Computed values

tetragonal Fe₈Cd (I4/mmm); PET-OMat-S (machine-learned potential); volume 12.5 Å³ per atom
rhombohedral AgBiTe₂ (R3̄m), initial space group R3̄m; r2SCAN; volume 29.6 Å³ per atom [expt.: AgBiTe2 (P-3m1): volume = 29.89 Å³/atom (diffraction)]
BaB2PbO6 (R-3); N12; volume 13.6 Å³ per atom
tetragonal La₂Cr₂CSi₂ (I4/mmm), under 2 GPa pressure; r2SCAN; volume 18.0 Å³ per atom
rhombohedral MgTiO₃ (R3̄), R3̄-ordered, unlike-pair fraction 62%; PBEsol; volume 10.4 Å³ per atom
monoclinic In₄Pd₆SnPb (C2/m); r²SCAN+rVV10; volume 17.9 Å³ per atom
tetragonal HfGeO₄ (I4₁/amd); r2SCAN; volume 11.6 Å³ per atom [expt.: HfGeO4 (I41/a): volume = 10.34 Å³/atom (diffraction)]
monoclinic InGaAl₂BP₅ (Cm); HSE06; volume 19.3 Å³ per atom
cubic ordered K₀.₅Rb₀.₅UO₃ (Fm3̄m); LDA+U; volume 15.7 Å³ per atom
monoclinic BaMnSb₂O₈ (C2/m); r2SCAN; volume 15.1 Å³ per atom
monoclinic MgSn₂O₃ (C2/m); rev-vdW-DF2; volume 17.3 Å³ per atom
orthorhombic CaGa₂Se₂Te₂ (Cccm); WC; volume 27.6 Å³ per atom